Calculated properties

Q: What does vdW-DF give for a neutral silicon vacancy in Mg2Si [P4/nmm, no. 129] (24-atom host supercell) (remark: doubtful)?
A: The density of states within about 0.4 eV of the Fermi energy is 0.256 states/eV per atom.

Experiment gives CdI2 (P63mc) a smallest direct gap of 3.8 eV (at an unstated temperature, by optical reflectivity, on a single crystal).
Q: What does HSE06+D3 give for a sheet of CdI2 [P-3m1] (4 layers)?
A: The theoretical smallest direct gap is 3.469 eV.